{"formula": "gray elemental selenium", "measured": "hole mobility 5 cm²/(V s) (metallic), hole mobility 28 cm²/(V s) (single crystal, along c, 300 K, magnetoconductivity up to 30 kG), hole mobility 0.15 cm²/(V s) (trigonal, single crystal, 1e+14 carriers per cm³, 298 K, Hall mobility, approximate, thermally activated mobility, not lattice-limited, Hall effect and conductivity)", "xc": "PBEsol on HSE06 bands+SOC", "hole mobility at 300 K (in the basal plane) [cm²/(V s)]": 29.08, "hole mobility at 300 K (along c) [cm²/(V s)]": 89.19, "hole mobility at 300 K (in the strained plane, on average) [cm²/(V s)]": 59.13, "hole mobility at 300 K (normal to the strained plane) [cm²/(V s)]": 29.08}
{"formula": "trigonal Ga2BP3", "sg": "No. 156", "xc": "PBEsol on HSE06 bands+SOC", "hole mobility at 300 K (in the basal plane) [cm²/(V s)]": 601.9, "hole mobility at 300 K (along c) [cm²/(V s)]": 219.2, "hole mobility at 300 K (along the stress) [cm²/(V s)]": 219.2, "hole mobility at 300 K (across the stress, on average) [cm²/(V s)]": 601.9}
{"formula": "rhombohedral ordered Mg0.5Zn0.5Se", "sg": "No. 166", "xc": "PBEsol on HSE06 bands+SOC", "hole mobility at 300 K (in the basal plane) [cm²/(V s)]": 12.80, "hole mobility at 300 K (along c) [cm²/(V s)]": 5.889, "hole mobility at 300 K (in the strained plane, on average) [cm²/(V s)]": 9.346, "hole mobility at 300 K (normal to the strained plane) [cm²/(V s)]": 12.80}
{"formula": "chalcopyrite MgSiP2", "sg": "I-42d", "xc": "PBEsol on HSE06 bands+SOC", "hole mobility at 300 K (in the basal plane) [cm²/(V s)]": 217.1, "hole mobility at 300 K (along c) [cm²/(V s)]": 349.5, "hole mobility at 300 K (along the stress) [cm²/(V s)]": 349.5, "hole mobility at 300 K (across the stress, on average) [cm²/(V s)]": 217.1}
{"formula": "rhombohedral ordered Ga0.5Al0.5P", "sg": "No. 160", "xc": "PBEsol on HSE06 bands+SOC", "hole mobility at 300 K (in the basal plane) [cm²/(V s)]": 164.8, "hole mobility at 300 K (along c) [cm²/(V s)]": 122.4, "hole mobility at 300 K (in the strained plane, on average) [cm²/(V s)]": 164.8, "hole mobility at 300 K (normal to the strained plane) [cm²/(V s)]": 122.4}
{"formula": "rhombohedral ordered Ga0.5Al0.5P0.5As0.5", "sg": "No. 160", "xc": "PBEsol on HSE06 bands+SOC", "hole mobility at 300 K (in the basal plane) [cm²/(V s)]": 287.3, "hole mobility at 300 K (along c) [cm²/(V s)]": 117.0, "hole mobility at 300 K (along the stress) [cm²/(V s)]": 117.0, "hole mobility at 300 K (across the stress, on average) [cm²/(V s)]": 287.3}
{"formula": "aluminium nitride (AlN)", "measured": "hole mobility 14 cm²/(V s) (wurtzite, highest value), hole mobility 14 cm²/(V s) (wurtzite, 300 K, intrinsic), hole mobility 14 cm²/(V s) (298 K)", "xc": "PBEsol on HSE06 bands+SOC", "hole mobility at 300 K (in the basal plane) [cm²/(V s)]": 27.81, "hole mobility at 300 K (along c) [cm²/(V s)]": 163.8, "hole mobility at 300 K (in the strained plane, on average) [cm²/(V s)]": 95.78, "hole mobility at 300 K (normal to the strained plane) [cm²/(V s)]": 27.81}
{"formula": "chalcopyrite silver indium disulfide", "xc": "PBEsol on HSE06 bands+SOC", "hole mobility at 300 K (in the basal plane) [cm²/(V s)]": 31.68, "hole mobility at 300 K (along c) [cm²/(V s)]": 53.41, "hole mobility at 300 K (in the strained plane, on average) [cm²/(V s)]": 31.68, "hole mobility at 300 K (normal to the strained plane) [cm²/(V s)]": 53.41}
{"formula": "rhombohedral ScAuO2", "sg": "No. 166", "xc": "PBEsol on HSE06 bands+SOC", "hole mobility at 300 K (in the basal plane) [cm²/(V s)]": 116.7, "hole mobility at 300 K (along c) [cm²/(V s)]": 39.88, "hole mobility at 300 K (in the strained plane, on average) [cm²/(V s)]": 116.7, "hole mobility at 300 K (normal to the strained plane) [cm²/(V s)]": 39.88}
{"formula": "tetragonal B2NP", "sg": "No. 122", "xc": "PBEsol on HSE06 bands+SOC", "hole mobility at 300 K (in the basal plane) [cm²/(V s)]": 118.7, "hole mobility at 300 K (along c) [cm²/(V s)]": 124.3, "hole mobility at 300 K (in the strained plane, on average) [cm²/(V s)]": 118.7, "hole mobility at 300 K (normal to the strained plane) [cm²/(V s)]": 124.3}
{"formula": "wurtzite cadmium monosulfide", "sg": "No. 186", "measured": "hole mobility 15 cm²/(V s) (in the basal plane, 295 K, drift mobility, time of flight), hole mobility 50 cm²/(V s) (wurtzite, 300 K), hole mobility 0.005 m²/(V s) (300 K, pure)", "xc": "PBEsol on HSE06 bands+SOC", "hole mobility at 300 K (in the basal plane) [cm²/(V s)]": 26.09, "hole mobility at 300 K (along c) [cm²/(V s)]": 19.46, "hole mobility at 300 K (in the strained plane, on average) [cm²/(V s)]": 22.77, "hole mobility at 300 K (normal to the strained plane) [cm²/(V s)]": 26.09}
{"formula": "wurtzite ZnSe", "sg": "P63mc", "measured": "ZnSe (F-43m): hole mobility 28 cm²/(V s) (298 K); ZnSe (zincblende, F-43m): hole mobility 28 cm²/(V s) (300 K, intrinsic)", "xc": "PBEsol on HSE06 bands+SOC", "hole mobility at 300 K (in the basal plane) [cm²/(V s)]": 73.17, "hole mobility at 300 K (along c) [cm²/(V s)]": 42.42, "hole mobility at 300 K (along the stress) [cm²/(V s)]": 73.17, "hole mobility at 300 K (across the stress, on average) [cm²/(V s)]": 57.80}
{"formula": "2H-WS2", "sg": "P63/mmc", "xc": "PBEsol on HSE06 bands+SOC", "hole mobility at 300 K (in the basal plane) [cm²/(V s)]": 1007, "hole mobility at 300 K (along c) [cm²/(V s)]": 609.1, "hole mobility at 300 K (in the strained plane, on average) [cm²/(V s)]": 1007, "hole mobility at 300 K (normal to the strained plane) [cm²/(V s)]": 609.1}
{"formula": "rhombohedral silver thioaluminate (AgAlS2)", "sg": "No. 166", "xc": "PBEsol on HSE06 bands+SOC", "hole mobility at 300 K (in the basal plane) [cm²/(V s)]": 40.01, "hole mobility at 300 K (along c) [cm²/(V s)]": 23.41, "hole mobility at 300 K (in the strained plane, on average) [cm²/(V s)]": 40.01, "hole mobility at 300 K (normal to the strained plane) [cm²/(V s)]": 23.41}
{"formula": "tetragonal ordered Si0.5Ge0.5", "sg": "No. 115", "xc": "PBEsol on HSE06 bands+SOC", "remark": "doubtful", "hole mobility at 300 K (in the basal plane) [cm²/(V s)]": 1441, "hole mobility at 300 K (along c) [cm²/(V s)]": 1336, "hole mobility at 300 K (along the stress) [cm²/(V s)]": 1441, "hole mobility at 300 K (across the stress, on average) [cm²/(V s)]": 1389}
{"formula": "trigonal Sc2InN3", "sg": "No. 164", "xc": "PBEsol on HSE06 bands+SOC", "hole mobility at 300 K (in the basal plane) [cm²/(V s)]": 274.5, "hole mobility at 300 K (along c) [cm²/(V s)]": 112.5, "hole mobility at 300 K (in the strained plane, on average) [cm²/(V s)]": 274.5, "hole mobility at 300 K (normal to the strained plane) [cm²/(V s)]": 112.5}
{"formula": "rhombohedral ordered Cd0.5Zn0.5S0.5Se0.5", "sg": "No. 160", "xc": "PBEsol on HSE06 bands+SOC", "hole mobility at 300 K (in the basal plane) [cm²/(V s)]": 82.92, "hole mobility at 300 K (along c) [cm²/(V s)]": 17.14, "hole mobility at 300 K (along the stress) [cm²/(V s)]": 17.14, "hole mobility at 300 K (across the stress, on average) [cm²/(V s)]": 82.92}
{"formula": "tetragonal Ga2AlN3", "sg": "No. 119", "xc": "PBEsol on HSE06 bands+SOC", "hole mobility at 300 K (in the basal plane) [cm²/(V s)]": 83.86, "hole mobility at 300 K (along c) [cm²/(V s)]": 68.46, "hole mobility at 300 K (in the strained plane, on average) [cm²/(V s)]": 76.16, "hole mobility at 300 K (normal to the strained plane) [cm²/(V s)]": 83.86}
{"formula": "tetragonal B3As2Sb", "sg": "No. 119", "xc": "PBEsol on HSE06 bands+SOC", "hole mobility at 300 K (in the basal plane) [cm²/(V s)]": 4504, "hole mobility at 300 K (along c) [cm²/(V s)]": 4981, "hole mobility at 300 K (in the strained plane, on average) [cm²/(V s)]": 4504, "hole mobility at 300 K (normal to the strained plane) [cm²/(V s)]": 4981}
{"formula": "trigonal GaNH2", "sg": "No. 156", "xc": "PBEsol on HSE06 bands+SOC", "remark": "doubtful", "hole mobility at 300 K (in the basal plane) [cm²/(V s)]": 23.57}
{"formula": "rhombohedral ordered Sc0.5Ga0.5N", "sg": "No. 166", "xc": "PBEsol on HSE06 bands+SOC", "remark": "doubtful: the k-mesh, or the interpolation on it, may be too coarse", "hole mobility at 300 K (in the basal plane) [cm²/(V s)]": 47.48, "hole mobility at 300 K (along c) [cm²/(V s)]": 235.1, "hole mobility at 300 K (along the stress) [cm²/(V s)]": 47.48, "hole mobility at 300 K (across the stress, on average) [cm²/(V s)]": 141.3}
{"formula": "rhombohedral CaZrN2", "sg": "No. 166", "xc": "PBEsol on HSE06 bands+SOC", "remark": "doubtful", "hole mobility at 300 K (in the basal plane) [cm²/(V s)]": 191.9, "hole mobility at 300 K (along c) [cm²/(V s)]": 98.66, "hole mobility at 300 K (in the strained plane, on average) [cm²/(V s)]": 191.9, "hole mobility at 300 K (normal to the strained plane) [cm²/(V s)]": 98.66}
{"formula": "rhombohedral ordered Sc0.5In0.25Al0.25N", "sg": "No. 160", "xc": "PBEsol on HSE06 bands+SOC", "hole mobility at 300 K (in the basal plane) [cm²/(V s)]": 71.17, "hole mobility at 300 K (along c) [cm²/(V s)]": 201.8, "hole mobility at 300 K (in the strained plane, on average) [cm²/(V s)]": 71.17, "hole mobility at 300 K (normal to the strained plane) [cm²/(V s)]": 201.8}
{"formula": "rhombohedral zirconium disulphide (ZrS2)", "sg": "No. 166", "xc": "PBEsol on HSE06 bands+SOC", "hole mobility at 300 K (in the basal plane) [cm²/(V s)]": 10.64, "hole mobility at 300 K (along c) [cm²/(V s)]": 48.38, "hole mobility at 300 K (in the strained plane, on average) [cm²/(V s)]": 10.64, "hole mobility at 300 K (normal to the strained plane) [cm²/(V s)]": 48.38}